compound & symmetry & system & measured & functional & remark & result \\
\hline
tetragonal Ca₃Ga₂O₆ & I4/mmm & - & - & MS-PBEl & - & formation energy -2.4 eV/atom \\
rhombohedral ordered AlP₀.₆As₀.₄ & R3m & - & - & LDA & - & directionally averaged hole effective mass (harmonic mean) 0.347 m0 \\
orthorhombic AuCsMgTe₂ & Cmme & - & - & PBEsol & - & atomic volume 34 Å³ per atom \\
hexagonal TeZr & P6̄m2 & ε_[112̄0] = +1.5%, uniaxial & - & PBEsol & without LO-TO splitting & highest Γ-point phonon frequency 210 1/cm \\
orthorhombic Ag₂KMg₂RbTe₄ & C222 & - & - & GW (G0W0@PBE) & - & calculated bandgap 2.3 eV \\
tetragonal LuSSb & I4/mmm & - & - & HSE06 & without LO-TO splitting & highest Γ-point phonon frequency 283 1/cm \\
hexagonal BaPt₅ & P6/mmm & - & - & HSE06 & doubtful & DOS near EF (about ±0.2 eV) 0.496 states/eV per atom \\
tetragonal P₂Zn & I4₁22 & - & - & PET-OMAD-S (machine-learned potential) & - & elastic stiffness coefficient c44 56.72 GPa; Poisson's ratio from the Hill-averaged bulk and shear moduli 0.246 \\
orthorhombic Ga₃Hf₂Ir₃Mg₃Ti & Imm2 & - & - & PBEsol & - & atomic volume 16 Å³ per atom \\
rhombohedral CaPt₃SrZn & R3m & at 15 GPa & - & PET-OMAD-S (machine-learned potential) & - & atomic volume 17 Å³ per atom \\
trigonal AlAs₃GaIn & P3m1 & ε_[0001] = -1.5%, uniaxial & - & PBEsol+D3(BJ) & - & E_strained − E_unstrained 2.041 meV per atom; applied uniaxial stress (σ > 0 for tension) -1.762 GPa \\
rhombohedral CIrV₂ & R3m & ε_[112̄0] = -0.5%, uniaxial & - & PBEsol & - & atomic volume 11 Å³ per atom \\
trigonal CSc₂ & P3̄m1 & - & - & PBEsol & - & DOS near EF (about ±0.2 eV) 0.910 states/eV per atom; average Fermi velocity 2.123 10⁵ m/s \\
tetragonal AlB₂N₂P & I4̄m2 & - & - & mBJ & - & directionally averaged hole effective mass (harmonic mean) 0.489 m0 \\
YTeCl & P4/nmm & - & - & MS2 & - & conduction-band effective mass 0.38 m0 \\
2H-NbS₂ & P6₃/mmc & ε_[112̄0] = +1%, uniaxial & unstrained NbS2 (3-layer polytype, R3m): highest zone-centre phonon = 450 cm⁻¹ (Raman spectroscopy) & HSE06+D3(BJ) & without LO-TO splitting & highest Γ-point phonon frequency 437 1/cm \\
AgZnInS3 & Cm & - & - & HISS+SOC & - & calculated Eg (direct) 2.130 eV \\
rhombohedral ordered Sc₀.₅In₀.₅N & R3̄m & (0001) biaxial strain, ε = +2.4% & - & r2SCAN & - & lattice strain Δd/d0 of the (0001) planes -1.243 % \\
hexagonal CSi₅ & P6̄m2 & - & - & r2SCAN & without LO-TO splitting & highest Γ-point phonon frequency 737 1/cm \\
orthorhombic LaMoN₃ & Pmc2₁ & ε_[010] = -0.8%, uniaxial & - & PBEsol & - & E_strained − E_unstrained 0.594 meV per atom; applied uniaxial stress (σ > 0 for tension) -1.889 GPa \\
chalcopyrite Sb₂SnZn & - & (001) biaxial strain, ε = +1.2% & unstrained Sb2SnZn (chalcopyrite, I-42d): band gap = 0.4 eV (298 K) & HSE06 & - & calculated bandgap 0.3 eV \\
rhombohedral ordered Mg₀.₅Zn₀.₅Se & R3̄m & - & - & PBEsol on HSE06 bands + spin-orbit coupling & - & basal-plane hole mobility at room temperature 12.80 cm²/Vs; μh (∥ c, 300 K) 5.889 cm²/Vs; hole mobility at room temperature averaged over directions in the strained plane 9.346 cm²/Vs; μh,⊥ (⊥ to strained plane, T = 300 K) 12.80 cm²/Vs \\
ZnGaSbTe & R3m & - & - & PET-MAD-S 1.6 (machine-learned potential) & without LO-TO splitting & highest Γ-point phonon frequency 218 1/cm \\
HfZr2O6 & P-31m & - & - & AM05+U & - & directionally averaged hole effective mass (harmonic mean) 1.079 m0 \\
hexagonal GaMg₂ & P6₃/mmc & - & GaMg2 (P-62c): volume = 20.15 Å³/atom (diffraction) & PET-MAD-S 1.6 (machine-learned potential) & - & atomic volume 20 Å³ per atom \\
rhombohedral GeHfO₃ & R3m & - & - & HSE06 & - & calculated bandgap 4.7 eV \\
hexagonal AgF₂K & P6₃/mmc & (112̄0) biaxial strain, ε = -1.5% & - & LDA (VWN) & - & calculated Eg (direct) 1.804 eV \\
orthorhombic AlAs₄GaIn₂ & Pmm2 & - & - & r2SCAN & - & formation energy -0.4 eV/atom \\
orthorhombic O₄SnW & - & - & volume = 13.65 Å³/atom (diffraction) & PET-OMAD-S (machine-learned potential) & - & atomic volume 14 Å³ per atom \\
trigonal Bi₄GeSTe₆ & P3̄m1 & - & - & optPBE-vdW & - & atomic volume 34 Å³ per atom \\
monoclinic CdSSe₂TeZn₃ & Cm & - & - & Stillinger-Weber (force field) & without LO-TO splitting & highest Γ-point phonon frequency 408 1/cm \\
cubic CHf₃MoN₃ & Pm3̄m & - & - & r2SCAN & - & minimum optical phonon frequency ω_min at the Γ point (imaginary modes negative) 78.92 1/cm \\